Computed values

We ran DFT (r2SCAN) on YRuSn2 (space group Cmcm) and found that its heat of formation is -0.6 eV per atom.
We ran DFT (r2SCAN) on quadruple perovskite SrCu3Fe4O12 (space group Im-3) and found that its heat of formation is -1.4 eV per atom.
We ran DFT (PBEsol) on La4Zn3O9 (space group P21/c) and found that its heat of formation is -2.7 eV per atom.
We ran r²SCAN+rVV10 on Nb3WMo (space group I4mm) and found that its heat of formation is -0.1 eV per atom.
When TaFePt6 (space group P4/mmm) is calculated with DFT (r2SCAN), the heat of formation is -0.5 eV per atom.
When NaBa2OsO6 (space group Fm-3m) is calculated with DFT (r2SCAN), the heat of formation is -2.2 eV per atom.
We ran DFT (r2SCAN) on D0a NbPt$_3$ and found that its heat of formation is -0.7 eV per atom.
When In$_7$O$_{32}$V$_8$Zr (space group #12) is calculated with DFT (PBEsol), the heat of formation is -2.2 eV per atom.
We ran r²SCAN+rVV10 on Al$_2$Ge$_2$O$_7$ (space group #15) and found that its heat of formation is -2.5 eV per atom.
We ran DFT (LDA) on ordered LaTe$_{0.25}$S$_{0.75}$ (space group #166) and found that its heat of formation is -2.1 eV per atom.
When Ag$_2$BeSnTe$_4$ (space group #121) is calculated with DFT (r2SCAN), the heat of formation is -0.2 eV per atom.
We ran r²SCAN+rVV10 on ScTe$_3$ (space group #63) and found that its heat of formation is -0.8 eV per atom.
We ran DFT (r2SCAN) on CuInS$_5$Zn$_3$ (space group #20) and found that its heat of formation is -0.8 eV per atom.
We ran DFT (r2SCAN) on Hf$_2$N$_4$Zr (space group #63) and found that its heat of formation is -1.9 eV per atom.
When Ir$_3$Mn (space group #139) is calculated with DFT (r2SCAN), the heat of formation is -0.2 eV per atom.
When As$_3$GeZr$_2$ (space group #115) is calculated with DFT (r2SCAN), the heat of formation is -0.9 eV per atom.
We ran HSEsol on ordered AgMg$_{1.875}$Hg$_{0.125}$GaTe$_4$ (space group #82) and found that its heat of formation is -0.7 eV per atom.
We ran DFT (r2SCAN) on famatinite-type AsCu$_3$Se$_4$ and found that its heat of formation is -0.2 eV per atom. As measured, it has a formation enthalpy of -150 kJ/mol (at 298 K, by electromotive force measurements).
When BiPd2O4 (space group P-1) is calculated with DFT (r2SCAN), the heat of formation is -0.9 eV per atom.
When Co$_4$Ga$_5$Mn (space group #123) is calculated with DFT (r2SCAN), the heat of formation is -0.2 eV per atom.
When Y4IrIn (space group F-43m) is calculated with DFT (PBEsol), the heat of formation is -0.6 eV per atom.
When Ba$_2$Br$_2$CuO$_2$ (space group #139) is calculated with r²SCAN+rVV10, the heat of formation is -2.2 eV per atom.
When Ag$_2$HgO$_4$Si (space group #82) is calculated with hybrid DFT (HSE06), the heat of formation is -1.1 eV per atom.
We ran r²SCANh on Cu$_{23}$LiSe$_{32}$Ta$_8$ (space group #111) and found that its heat of formation is -0.7 eV per atom.